Within SevenNet-0 (machine-learned potential), trigonal MnCoPd (space group P3m1) is found to have a shear modulus (Hill average) of 93.24 GPa, a Young's modulus (Hill average) of 251.4 GPa, an elastic constant C11 of 473.8 GPa, an elastic constant C12 of 256.3 GPa, an elastic constant C13 of 130.8 GPa and an elastic constant C33 of 504.7 GPa.

Within DFT (PBE), orthorhombic LaTiNO2 (space group Pmma) is found to have a volume of 12.5 Å³ per atom.

monoclinic Mg3N2O8 (space group P2_1/c) was studied in SevenNet-0 (machine-learned potential), where its lowest optical phonon at the zone centre (negative if imaginary) equals 102.6 cm⁻¹.

Within DFT (PBE), orthorhombic ordered W0.5Mo0.5 (space group Cmme) (-2% biaxial strain in the (010) plane) is found to have a volume of 15.6 Å³ per atom.

rhombohedral ordered ZnSn0.5Si0.25Ge0.25O3 (space group R3) was studied in rigid-ion Morse (force field), where its volume equals 10.0 Å³ per atom.

monoclinic Li5TaO5 (space group C2/m) was studied in vdW-DF-cx (remark: doubtful), where its hole mass (harmonic mean over directions) equals 1.886 m_e.

orthorhombic ordered Mg0.25Cd0.25Zn0.5S (space group Amm2) (+3.6% biaxial strain in the (010) plane) was studied in WC, where its hole mass (harmonic mean over directions) equals 0.412 m_e.

Within GFN1-xTB (tight binding), monoclinic In2GaAl3P6 (space group Cm) (-2% uniaxial strain along [010]) is found to have an energy relative to the unstrained cell of 2.691 meV/atom and a uniaxial stress, positive in tension of -1.885 GPa.

Within HSE06@PBE, rhombohedral MgB2ZrO6 (space group R-3) (-2.25% biaxial strain in the (0001) plane, other dimensions held) is found to have a computed band gap of 6.58 eV.

Within DFT (PBE), Ta6C2N (space group P312) (-0.75% biaxial strain in the (0001) plane) is found to have a density of states within about 0.2 eV of the Fermi level of 0.305 states/eV per atom, an energy relative to the unstrained cell of 2.315 meV/atom and a mean in-plane stress, positive in tension of -3.752 GPa.

trigonal HfSnS3Se (space group P3m1) was studied in PBE+D3(BJ), where its density equals 5.713 g/cm³, its mean distance to the nearest neighbour equals 2.586 Å, its lattice constant a equals 3.673 Å, its lattice constant c equals 11.75 Å and its mean distance from the Hf site to its 6 nearest neighbours equals 2.557 Å.

As measured, unstrained Ta2O5 (Pmmm) has a volume of 12.73 Å³/atom (diffraction). Within DFT (PBE), orthorhombic Ta2O5 (space group Pmmn) (-0.75% uniaxial strain along [010]) is found to have a volume of 14.1 Å³ per atom.

Within DFT (PBE), tetragonal ordered Ba0.5Ca0.5NbO3 (space group P4/mmm) (-3% biaxial strain in the (001) plane) is found to have a density of states within about 0.2 eV of the Fermi level of 0.243 states/eV per atom.

monoclinic RbAu3S2 (space group C2/m) was studied in DFT (r2SCAN) (remark: doubtful), where its hole mass (harmonic mean over directions) equals 1.514 m_e.

Experimentally, ZrH2 (I4/mmm) has a formation enthalpy of -169 kJ/mol (single crystal, 298 K). epsilon-ZrH2 was studied in PET-OMat-S (machine-learned potential), where its energy of formation equals -0.60 eV per atom.

TiRuAs (space group P-62m) (at 2 GPa) was studied in PET-MAD-S 1.6 (machine-learned potential), where its volume equals 14.7 Å³ per atom.

rock-salt AgCl (space group Fm-3m) (-0.8% uniaxial strain along [001]) was studied in GFN1-xTB (tight binding), where its energy relative to the unstrained cell equals 0.348 meV/atom and its uniaxial stress, positive in tension equals -0.664 GPa.

Within SevenNet-l3i5 (machine-learned potential), monoclinic Ni3Al4 (space group C2/m) is found to have a lowest optical phonon at the zone centre (negative if imaginary) of 118.3 cm⁻¹.

Within DFT (PBEsol), monoclinic ordered Ba0.5Sr0.5Ga2Te4 (space group C2) (+1.5% uniaxial strain along [001]) is found to have a volume of 32.8 Å³ per atom.

orthorhombic Zr2MoRu3Si3 (space group Amm2) (+1.5% biaxial strain in the (001) plane) was studied in DFT (r2SCAN), where its density of states within about 0.2 eV of the Fermi level equals 0.581 states/eV per atom, its energy relative to the unstrained cell equals 7.530 meV/atom and its mean in-plane stress, positive in tension equals 5.127 GPa.

Within DFT (r2SCAN), Sr2ZnSn3O9 (space group P4/mmm) (at 4.5 GPa) is found to have a lattice constant a of 4.007 Å, a lattice constant c of 11.99 Å, a density of 6.387 g/cm³, a mean distance to the nearest neighbour of 2.159 Å and a mean distance from the Zn site to its 12 nearest neighbours of 2.801 Å.

trigonal PbHg2STe2 (space group P3m1) was studied in DFT (LDA) (remark: without LO-TO splitting), where its top optical phonon equals 169 cm⁻¹.

Within HSE06@PBE, Cs3TaO8 (space group I-42m) is found to have a computed smallest direct gap of 5.692 eV.

In experiments on ScN (rock-salt, Fm-3m), the smallest direct gap is 2.1 eV. zinc-blende ScN was studied in DFT (r2SCAN), where its computed smallest direct gap equals 2.812 eV.

θ-TaN (space group P-6m2) (+2.4% uniaxial strain along [1-100]) was studied in DFT (PBEsol) (remark: without LO-TO splitting), where its top optical phonon equals 543 cm⁻¹.

tetragonal FeZnTe2 (space group P-4m2) (+2.4% biaxial strain in the (001) plane) was studied in rev-vdW-DF2 (remark: doubtful), where its density of states within about 0.4 eV of the Fermi level equals 0.801 states/eV per atom.

orthorhombic La2YAl3O9 (space group Cmmm) (+1.6% biaxial strain in the (001) plane) was studied in DFT (PBEsol), where its volume equals 10.7 Å³ per atom.

ilmenite-type LiNbO3 was studied in DFT (PBEsol), where its hole mass (harmonic mean over directions) equals 1.798 m_e.

As measured, InSe (R3m) has a band gap of 1.22 eV (modulated reflectance at room temperature). Within GW (G₀W₀@PBE), γ-InSe (space group R3m) is found to have a computed band gap of 0.91 eV.

Within PET-OMAD-S (machine-learned potential), Al7Ga2P3As6 (space group Cm) (-3% uniaxial strain along [100]) is found to have an energy relative to the unstrained cell of 6.316 meV/atom and a uniaxial stress, positive in tension of -3.024 GPa.

Na2Hg2CSe (space group P-6m2) was studied in DFT (r2SCAN), where its density of states within about 0.2 eV of the Fermi level equals 0.203 states/eV per atom.

PbBrI (space group R3m) was studied in optB88-vdW, where its computed smallest direct gap equals 2.436 eV.